Formula & Symmetry & Functional & Volume per atom [Å3/atom] & experiment \\
\hline
GaP (gallium monophosphide) & P-6m2 & DFT-PBE & 17.8 & GaP (F-43m): volume 20.24 Å³/atom (diffraction) \\
zinc-blende tungsten mononitride & - & MACE-MPA-0 (machine-learned potential) & 11.9 & WN (P-6m2): volume 10.23 Å³/atom (diffraction) \\